1. tetragonal Sr3ZnN2O (P4/mmm): PBEsol calculated VBM–CBM gap 0.8 eV
2. monoclinic Zn3SO2 (Pm): HSE06 calculated VBM–CBM gap 1.5 eV
3. orthorhombic lanthanum sulfochloride (LaSCl) (Pnma): GW (G₀W₀@r²SCAN) calculated VBM–CBM gap 3.2 eV
4. rhombohedral zinc silicofluoride (ZnSiF6) (R-3): HSE03 calculated VBM–CBM gap 8.2 eV
5. AlBN2 (Pmn21), +3% biaxial strain in the (100) plane, other dimensions held: DD-RSH-CAM calculated VBM–CBM gap 6.0 eV
6. tetragonal Cs2NaLiSe2 (P-4m2): HSE06 calculated VBM–CBM gap 3.4 eV
7. tetragonal Li3SbSe4 (I-42m): HSE06 calculated VBM–CBM gap 2.5 eV
8. rhombohedral barium hexafluoroplumbate(IV) (BaPbF6) (R-3m), in the unit cell of BaMoF6: r²SCAN+rVV10 calculated VBM–CBM gap 4.0 eV
9. trigonal Ta2W3Mo4 (P-3m1): PBEsol calculated VBM–CBM gap 0.0 eV
10. trigonal Sr2CaMg6N6 (P-31m): LDA calculated VBM–CBM gap 1.9 eV
11. rhombohedral Rb3NbSeTe3 (R3m), +1.2% (0001) biaxial strain: evGW0@r²SCAN calculated VBM–CBM gap 3.0 eV
12. orthorhombic TiRuPtCu (Pmmm): HISS calculated VBM–CBM gap 0.0 eV
13. orthorhombic MgSnZn3O5 (Imm2): HISS (remark: doubtful) calculated VBM–CBM gap 0.8 eV
14. orthorhombic ordered GaAs0.25Sb0.75 (Pmm2): HSE06 calculated VBM–CBM gap 0.7 eV [measured: GaAs0.25Sb0.75 (alloy, F-43m): band gap 0.68 eV (polycrystal, 300 K, optical)]
15. MgGeO3 (R32): evGW@r²SCAN calculated VBM–CBM gap 6.5 eV [measured: MgGeO3 (Pbca): optical gap 5.68 eV (polycrystal, 295 K, diffuse reflectance)]
16. Cu2SbPS8 (C2): HSE06+D3(BJ) calculated VBM–CBM gap 1.5 eV
17. 2H-Si0.5Ge0.5: PBE0-1/3+SOC calculated VBM–CBM gap 1.9 eV [measured: Si0.5Ge0.5 (alloy, amorphous): optical gap 1.43 eV (film, hydrogenated a-Si,Ge:H, about 50 at.% Ge, magnetron sputtered, Tauc plot)]
18. triclinic Ti5Ta (P-1): HSE06 calculated VBM–CBM gap 0.0 eV
19. rhombohedral NaCuAl2O4 (R-3m), 1/1 superlattice: WC calculated VBM–CBM gap 1.2 eV
20. triclinic GaBrCl2 (P1), in the unit cell of InBrCl2: HSE06+D3 calculated VBM–CBM gap 3.8 eV
21. tetragonal BeZn4S5 (I-4m2): HSE06 calculated VBM–CBM gap 3.8 eV
22. cubic ScHfIrPd (F-43m): HSE06 calculated VBM–CBM gap 0.0 eV
23. monoclinic Ag2CdSiS3Te (Cm): HSE06 calculated VBM–CBM gap 1.5 eV
24. tetragonal YTaAl (P4/nmm): WC calculated VBM–CBM gap 0.0 eV